Calculated properties

NaPt3B [P6/mmm]
functional: r²SCAN
cell volume per atom: 14.8 Å3/atom
experiment: volume 14.67 Å³/atom (diffraction)

Fr4AgBr3 [Cmmm]
functional: MS0
cell volume per atom: 53.0 Å3/atom